Simulation summary

Formula  Space group  Case  measured  Method  Remark  Result
Mn2CuSe4  Fd-3m  spins parallel  -  OFR2  -  magnetic moment 0.8 μB per atom
CuNpNO  P4/nmm  -  -  PBEsol+SOC  -  density of states N(E) averaged over approximately EF ± 0.2 eV 1.420 states/eV per atom; highest spin moment of any atom 2.788 μ_B; magnitude of the largest atomic orbital magnetic moment 2.419 μ_B
ZnCd2Mg2Te5  Imm2  -  -  HSE06 hybrid DFT  -  photon energy at which the absorption coefficient reaches 10 μm⁻¹ 3.183 eV; reflectance at 589 nm 21.57 %; n at 589 nm 2.735; extinction coefficient k at 589 nm 0.001; n at 193 nm 2.084; extinction coefficient k at 193 nm 2.052
rhombohedral MoLu6O12  R-3  -1% uniaxial strain along [0001]  -  HSE06 hybrid DFT  -  computed band gap 3.4 eV
Sn3In3Ag4  P3m1  -  -  PET-OMat-S (machine-learned potential)  -  stiffness matrix element C44 15.19 GPa; Poisson's ratio νH in the Hill approximation 0.426
CoMn4Ta5  P4/mmm  -  -  HSE06 hybrid DFT  -  average volume per atom 14 Å³ per atom
GaInSTe  P3m1  -  -  SG4  -  computed band gap 0.0 eV
HfPoSe4  P2/m  -  -  rVV10  -  lowest optical-branch frequency at the BZ center (negative for an imaginary mode) 33.28 cm^-1
Fe5Mn2Ti  I4/mmm  -  -  GGA-PBEsol  doubtful: it relaxed to a cell whose proportions differ from the given one's by over 8%  K0 187 GPa
Sr4Cu4AsPBi2  P-6m2  -  -  M05-2X  -  computed minimum direct band gap 2.559 eV
TiMo3SSe7  Cm  at 2 GPa  -  r²SCAN+D3(BJ)  -  density of states N(E) averaged over approximately EF ± 0.4 eV 0.304 states/eV per atom
AlCo3Ti2  P4/mmm  -  -  GGA-PBEsol  without LO-TO splitting  highest-frequency Γ mode without LO–TO splitting 366 cm^-1
SrPd2In  Pmma  -2% biaxial strain in the (001) plane  -  r2SCAN meta-GGA  -  average volume per atom 22 Å³ per atom
Ti4PbZnN2  P-6m2  -  -  r2SCAN meta-GGA  doubtful: it includes the strain energy of another functional's geometry  heat of formation -1.1 eV per atom
gamma-dicalcium silicate  Pnma  -  formation enthalpy = -3.429 eV/atom (powder, 298 K, high-temperature oxide melt solution calorimetry)  MACE-MPA-0 (machine-learned potential)  -  heat of formation -3.2 eV per atom
Mn5Ge2  C2/c  -  -  r2SCAN meta-GGA  -  heat of formation -0.1 eV per atom
VTi3C3  Cmcm  -  -  DFT-LDA  -  density of states N(E) averaged over approximately EF ± 0.4 eV 0.466 states/eV per atom
Zn2Ir2La  I4/mmm  -  -  PBEsol+SOC  -  density of states N(E) averaged over approximately EF ± 0.2 eV 0.556 states/eV per atom
cadmium metaborate (CdB2O4)  I4/m  -  -  r2SCAN meta-GGA  -  average volume per atom 10 Å³ per atom
PtPbN  P4_2/mmc  -  -  GGA-PBEsol  -  K0 104 GPa
AuTi4AsP2  P-6m2  -  -  DFT-LDA  -  density of states N(E) averaged over approximately EF ± 0.2 eV 0.839 states/eV per atom
Ta3ZrSi2  Fmm2  -  -  HSE06 hybrid DFT  -  computed band gap 0.0 eV
C5H6N2O4  P-1  -  -  HSE06+D3  -  computed band gap 5.0 eV
InCdKCl6  P312  -  -  GGA-PBEsol  -  εs 7
Pd8SbP2  C2/m  -1.5% biaxial strain in the (100) plane  -  HSE06 hybrid DFT  -  computed band gap 0.0 eV
33R-silicon carbide  -  +2.4% biaxial strain in the (10-10) plane  unstrained SiC (P3m1): volume = 10.34 Å³/atom (diffraction)  GGA-PBEsol  -  average volume per atom 11 Å³ per atom
Sc4Ga3BN8  P3m1  -  -  PET-OMat-S (machine-learned potential)  without LO-TO splitting  highest-frequency Γ mode without LO–TO splitting 1079 cm^-1
Zn4CuLi3Pd4Ba4  R3m  -  -  PET-OMat-S (machine-learned potential)  -  lowest optical-branch frequency at the BZ center (negative for an imaginary mode) 41.86 cm^-1
HfCrNaTe4  Cm  spins ferromagnetic  -  HISS  -  computed band gap 0.6 eV
Sn4HfSe10  P-3m1  -  -  vdW-DF-C09  -  computed band gap 0.6 eV
Al8Ti  I4/mmm  -  -  EAM (force field)  -  K0 64 GPa
Sn2ZrS2Te2Se2  C2/m  -  -  DFT-LDA  -  density of states N(E) averaged over approximately EF ± 0.2 eV 0.303 states/eV per atom